elpasolite Cs₂LiLaCl₆, +2.25% shear strain between [001] and [110] by DFT (PBEsol) (remark: without LO-TO splitting) → highest zone-center phonon 275 cm-1
L21-TiNi₂Al by PET-OMat-S (machine-learned potential) (remark: without LO-TO splitting) → highest zone-center phonon 317 cm-1
B2 YRh [Pm-3m] by DFT-LDA (remark: without LO-TO splitting) → highest zone-center phonon 151 cm-1
GaAl₂N₃ (gallium aluminum nitride) [P3̄m1], +3.6% biaxial strain in the (10-10) plane, other dimensions held by DFT (PBEsol) (remark: without LO-TO splitting) → highest zone-center phonon 698 cm-1
SnZnTe₂ (tin zinc telluride), sheet, +3% biaxial strain in its plane by PET-MAD-S 1.6 (machine-learned potential) (remark: without LO-TO splitting) → highest zone-center phonon 198 cm-1
Nb₃Zr₂N₅ (niobium zirconium nitride) [R3̄m] by MACE-MPA-0 (machine-learned potential) (remark: without LO-TO splitting) → highest zone-center phonon 470 cm-1
W2MoSi6 [C222], at 10 GPa by DFT (PBEsol) (remark: without LO-TO splitting) → highest zone-center phonon 447 cm-1
CsCl-type KBr, at 2 GPa by DFT-LDA (remark: without LO-TO splitting) → highest zone-center phonon 129 cm-1 [measured: KBr (Fm-3m): highest zone-centre phonon 115 cm⁻¹ (film, far-infrared transmission)]
CaSc2ZrO6 [P4/mmm] by DFT (PBEsol) (remark: without LO-TO splitting) → highest zone-center phonon 802 cm-1
W-Mo compound W₂Mo [P3̄m1], +3% biaxial strain in the (0001) plane by PET-MAD-S 1.6 (machine-learned potential) (remark: without LO-TO splitting) → highest zone-center phonon 181 cm-1
cuprite Cu₂O, -1.2% biaxial strain in the (111) plane by rigid-ion Morse (force field) (remark: without LO-TO splitting) → highest zone-center phonon 724 cm-1 [measured: unstrained Cu2O (cuprite, Pn-3m): highest zone-centre phonon 605 cm⁻¹ (single crystal, infrared reflectance with Kramers-Kronig transformation)]
Co₄B₃ (cobalt boride) [C2/c] by PET-OMat-S (machine-learned potential) (remark: without LO-TO splitting) → highest zone-center phonon 721 cm-1
GaY₃N₄ (gallium yttrium nitride) [P4̄3m] by DFT (PBEsol) (remark: without LO-TO splitting) → highest zone-center phonon 574 cm-1
AlGaB2As4 [P-42m] by MACE-MPA-0 (machine-learned potential) (remark: without LO-TO splitting) → highest zone-center phonon 401 cm-1
NbP (niobium phosphide) [I4₁md], -1.5% biaxial strain in the (100) plane by DFT (PBE) (remark: without LO-TO splitting) → highest zone-center phonon 391 cm-1 [measured: unstrained NbP (non-centrosymmetric body-centred tetragonal (NbAs type), I41md): highest zone-centre phonon 389.2 cm⁻¹ (single crystal, 300 K, polarized micro-Raman)]
ordered In₀.₈Ga₀.₂Sb [R3m] by PET-OMAD-S (machine-learned potential) (remark: without LO-TO splitting) → highest zone-center phonon 201 cm-1
ScBiO₄ (scandium bismuth oxide) [I4̄] by SevenNet-l3i5+D3(BJ) (machine-learned potential) (remark: without LO-TO splitting) → highest zone-center phonon 765 cm-1
In6P3As2Sb [P-4m2] by GFN1-xTB (tight binding) (remark: without LO-TO splitting) → highest zone-center phonon 338 cm-1
Mg2PI [P3m1] by DFT (PBE) (remark: without LO-TO splitting) → highest zone-center phonon 307 cm-1
Cd2ZnSeTe2 [P3m1] by DFT (PBEsol) (remark: without LO-TO splitting) → highest zone-center phonon 190 cm-1
γ-InSe [R3m], +2% uniaxial strain along [0001] by optB88-vdW (remark: without LO-TO splitting) → highest zone-center phonon 216 cm-1 [measured: unstrained InSe (gamma (layered), R3m): highest zone-centre phonon 227 cm⁻¹ (Raman)]
ordered HgS₀.₅Te₀.₅ [P4̄m2], on the lattice of Cd2STe by PET-OMat-S (machine-learned potential) (remark: without LO-TO splitting) → highest zone-center phonon 202 cm-1
AgInAsCl [P3m1] by PET-MAD-S 1.6 (machine-learned potential) (remark: without LO-TO splitting) → highest zone-center phonon 237 cm-1
ZrTe₂ (zirconium telluride), sheet, +1% uniaxial strain along a shortest lattice vector, other dimensions held by DFT (PBE) (remark: without LO-TO splitting) → highest zone-center phonon 208 cm-1